Ti4NiPt3Ge4 (space group P-43m) by DFT (r2SCAN) -> mass per unit volume 9.226 g/cc, mean NN distance 2.495 angstrom, lattice parameter along the a axis 5.874 angstrom, average nearest-neighbor distance around Pt (CN = 8) 2.569 angstrom, average nearest-neighbor distance around Ni (CN = 8) 2.470 angstrom
NiSnF6 (space group R-3), at 5 GPa by DFT (PBEsol) -> largest single-site spin moment (m_max) 1.678 μ_B
AuLuSrS₃ (space group Cmcm, no. 63) by DD-r2SCANH+SOC -> theoretical band gap Eg 3.0 eV
In₂Ir (space group P6̄2m, no. 189) by DFT (PBEsol) -> mass per unit volume 12.27 g/cc, mean NN distance 2.763 angstrom, lattice parameter along the a axis 7.368 angstrom, unit-cell parameter c 3.644 angstrom, average In-site bond length (first coordination sphere) 3.080 angstrom
HfSrO₃ (space group Cmcm, no. 63), ε_biax = +3% in the (001) plane, all other strains zero by hybrid DFT (HSE06) -> theoretical lowest direct bandgap 4.767 eV [measured: HfSrO3 (Pnma): band gap = 6.1 eV (film, spectroscopic ellipsometry)]
NiInCu2 (space group I-4m2) by DFT (PBEsol) -> Debye temperature ΘD from the average sound velocity 296.7 K
L12 CdPt₃, (001) biaxial strain, ε = -0.8% by GAM -> lowest optical-branch frequency at the BZ center (negative for an imaginary mode) 121.5 cm-1
TiKCsF₆ (space group P312, no. 149) by DFT (r2SCAN) -> lowest optical-branch frequency at the BZ center (negative for an imaginary mode) -29.41 cm-1, average ε∞ 1.952, polarization-averaged long-wavelength refractive index 1.397, signed birefringence (nε − nω) -0.019
OsFrF₆ (space group R3̄m, no. 166), (101̄0) biaxial strain, ε = -2% by hybrid DFT (HSE06) -> largest single-site spin moment (m_max) 1.725 μ_B, strain-induced change in total energy 1.122 meV/atom, mean in-plane stress (negative in compression) -0.471 GPa
Al₂La₂TeSe₃ (space group Pm, no. 6) by DFT (PBEsol) -> lowest optical-branch frequency at the BZ center (negative for an imaginary mode) 78.29 cm-1
BC8 Si, ε_biax = -3% in the (001) plane, all other strains zero by SCC-DFTB (tight binding) -> theoretical band gap Eg 0.0 eV [measured: unstrained Si (Ia-3): band gap = 0.03 eV (far-infrared transmission)]
α-Li₂O by DFT-LDA -> theoretical lowest direct bandgap 5.915 eV
ZrAl₂MgO₆ (space group P3̄m1, no. 164) by hybrid DFT (HSE06) -> theoretical band gap Eg 3.2 eV
Zn₄MgSe₂STe₂ (space group Cm, no. 8) by SCAN+rVV10 (remark: doubtful: it includes the strain energy of another functional's geometry) -> formation energy per atom -0.8 eV per atom
anatase HfO₂, uniaxial strain ε = +2% along [001] by PET-OMAD-S+D3(BJ) (machine-learned potential) -> volume per atom 14 Å3/atom [measured: unstrained HfO2 (P21/c): volume = 11.53 Å³/atom (diffraction)]
Ca4AsSeSCl (space group I-4m2), -1% uniaxial strain along [100] by hybrid DFT (HSE06) -> theoretical lowest direct bandgap 2.248 eV